First-principles data

- rhombohedral Mg₂LaTaO₆ in R3̄: r²SCAN lattice constant a 5.572 Å, lattice constant c 14.32 Å, density 6.006 g/cm³, mean distance to the nearest neighbour 2.046 Å, shortest distance from La to its first shell of neighbours 2.415 Å, longest distance from La to its first shell of neighbours 2.415 Å
- rhombohedral GeSb₆S₁₀ in R3̄m, +1.5% isotropic strain within the (0001) plane: r²SCAN+rVV10 lattice constant a 3.935 Å, lattice constant c 91.67 Å, density 4.554 g/cm³, mean distance to the nearest neighbour 2.706 Å, shortest distance from Ge to its first shell of neighbours 2.723 Å, longest distance from Ge to its first shell of neighbours 2.723 Å
- trigonal PdAuSb₂ in P3̄m1, at p = 4 GPa: r²SCAN lattice constant a 4.233 Å, lattice constant c 5.521 Å, density 10.60 g/cm³, mean distance to the nearest neighbour 2.746 Å, shortest distance from Sb to its first shell of neighbours 2.742 Å, longest distance from Sb to its first shell of neighbours 2.877 Å
- triclinic C₈H₁₄O₄ in P1, -0.5% isotropic strain within the (010) plane: rVV10 lattice constant a 5.557 Å, lattice constant b 6.178 Å, lattice constant c 6.471 Å, density 1.382 g/cm³, mean distance to the nearest neighbour 1.104 Å, shortest distance from C to its first shell of neighbours 1.097 Å
- tetragonal Nb₃TaMo₄ in P4/mmm: r²SCAN lattice constant a 3.215 Å, lattice constant c 12.91 Å, density 10.50 g/cm³, mean distance to the nearest neighbour 2.787 Å
- monoclinic LuCoGaO₄ in Cm, at p = 3 GPa: r²SCAN lattice constant a 5.842 Å, lattice constant b 3.369 Å, lattice constant c 8.564 Å, density 7.442 g/cm³, mean distance to the nearest neighbour 1.970 Å, shortest distance from Co to its first shell of neighbours 1.969 Å
- In3Y4BN8 in P3m1: HSE lattice constant a 3.633 Å, lattice constant c 22.09 Å, density 5.413 g/cm³, mean distance to the nearest neighbour 2.088 Å, shortest distance from In to its first shell of neighbours 2.144 Å, longest distance from In to its first shell of neighbours 2.345 Å
- chromium gallium carbide MAX phase: r²SCAN lattice constant a 2.854 Å, lattice constant c 12.40 Å, density 7.049 g/cm³, mean distance to the nearest neighbour 2.125 Å, shortest distance from C to its first shell of neighbours 1.960 Å, longest distance from C to its first shell of neighbours 1.960 Å; vs measured: a = 2.88, c = 12.61 Å (MAX phase), density 6.81 g/cm³ (theoretical density from lattice parameters)
- Cs2NpCl6 in Fm-3m: GGA-PBEsol lattice constant a 10.53 Å, density 4.071 g/cm³, mean distance to the nearest neighbour 2.833 Å
- tetragonal Rh₅Ni in P4/mmm: GGA-PBEsol lattice constant a 2.664 Å, lattice constant c 11.00 Å, density 12.20 g/cm³, mean distance to the nearest neighbour 2.607 Å
- C6Cl4O2 in P21/c, at 3 GPa: r²SCAN+D3(BJ) lattice constant a 8.173 Å, lattice constant b 5.207 Å, lattice constant c 8.444 Å, density 2.365 g/cm³, mean distance to the nearest neighbour 1.415 Å, shortest distance from C to its first shell of neighbours 1.212 Å; vs measured: C6Cl4O2 (P21/c): a = 8.575, b = 5.69, c = 8.7 Å (single crystal, 100 K, single-crystal X-ray diffraction, on the paper's own axes)
- TiSnTaS6 in P3m1, -0.5% uniaxial strain along [11-20]: r²SCAN+D3(BJ) lattice constant a 3.480 Å, lattice constant c 17.58 Å, density 4.878 g/cm³, mean distance to the nearest neighbour 2.478 Å, shortest distance from Ti to its first shell of neighbours 2.431 Å, longest distance from Ti to its first shell of neighbours 2.440 Å
- CeIrAl4Ga2 in P4/mmm, at 3 GPa: r²SCAN lattice constant a 4.184 Å, lattice constant c 8.125 Å, density 6.768 g/cm³, mean distance to the nearest neighbour 2.547 Å, shortest distance from Ce to its first shell of neighbours 3.184 Å, longest distance from Ce to its first shell of neighbours 3.415 Å
- triclinic Cu₂Ga₄S₆IBr in P1: HSE lattice constant a 6.599 Å, lattice constant b 7.434 Å, lattice constant c 7.712 Å, density 4.255 g/cm³, mean distance to the nearest neighbour 2.305 Å, shortest distance from Ga to its first shell of neighbours 2.270 Å
- orthorhombic Si₂C₃ in Imm2: r²SCAN+rVV10 lattice constant a 2.740 Å, lattice constant b 2.741 Å, lattice constant c 27.64 Å, density 2.950 g/cm³, mean distance to the nearest neighbour 1.781 Å
- hexagonal Ga₂AlN₂Sb in P6₃mc, at p = 1 GPa: r²SCAN+D3(BJ) lattice constant a 3.136 Å, lattice constant c 22.36 Å, density 5.515 g/cm³, mean distance to the nearest neighbour 2.042 Å, shortest distance from Ga to its first shell of neighbours 1.931 Å, longest distance from Ga to its first shell of neighbours 1.940 Å
- tetragonal Y₂Pd₃ZnSi₄ in P4̄m2, -2% isotropic strain within the (001) plane: r²SCAN lattice constant a 4.006 Å, lattice constant c 10.53 Å, density 6.628 g/cm³, mean distance to the nearest neighbour 2.554 Å, shortest distance from Y to its first shell of neighbours 3.039 Å, longest distance from Y to its first shell of neighbours 3.347 Å
- UCo3 in R-3m, +1.5% biaxial strain in the (0001) plane: GGA-PBEsol lattice constant a 4.782 Å, lattice constant c 23.45 Å, density 13.35 g/cm³, mean distance to the nearest neighbour 2.471 Å, shortest distance from U to its first shell of neighbours 2.746 Å, longest distance from U to its first shell of neighbours 3.286 Å; vs measured: unstrained UCo3 (PuNi3 type, R-3m): a = 4.849, c = 24.317 Å (X-ray diffraction)
- C4H6As10 in P21/c: r²SCAN+D3(BJ) lattice constant a 3.992 Å, lattice constant b 15.58 Å, lattice constant c 11.22 Å, density 3.830 g/cm³, mean distance to the nearest neighbour 1.687 Å, β of the conventional cell 93.79 °
- GeSi12C in R3m: r²SCAN lattice constant a 3.764 Å, lattice constant c 64.74 Å, density 2.644 g/cm³, mean distance to the nearest neighbour 2.261 Å, shortest distance from Si to its first shell of neighbours 1.911 Å, longest distance from Si to its first shell of neighbours 2.394 Å
- delafossite ScCuO₂ in R3̄m, +1.5% isotropic strain within the (112̄0) plane: HSE lattice constant a 3.257 Å, lattice constant c 17.36 Å, density 4.445 g/cm³, mean distance to the nearest neighbour 1.927 Å, shortest distance from O to its first shell of neighbours 1.860 Å, longest distance from O to its first shell of neighbours 1.860 Å; vs measured: unstrained ScCuO2 (delafossite, R-3m): a = 3.22, c = 17.099 Å
- TiZrCN in P4/mmm: r²SCAN lattice constant a 3.158 Å, lattice constant c 4.522 Å, density 6.079 g/cm³, mean distance to the nearest neighbour 2.233 Å
- rhombohedral In₄BNP₄ in R3m: r²SCAN lattice constant a 3.862 Å, lattice constant c 48.19 Å, density 4.867 g/cm³, mean distance to the nearest neighbour 2.270 Å
- La4Ru4AlGa in C2, -2.4% biaxial strain in the (100) plane: r²SCAN lattice constant a 10.37 Å, lattice constant b 5.788 Å, lattice constant c 7.687 Å, density 8.061 g/cm³, mean distance to the nearest neighbour 2.614 Å, shortest distance from Ru to its first shell of neighbours 2.544 Å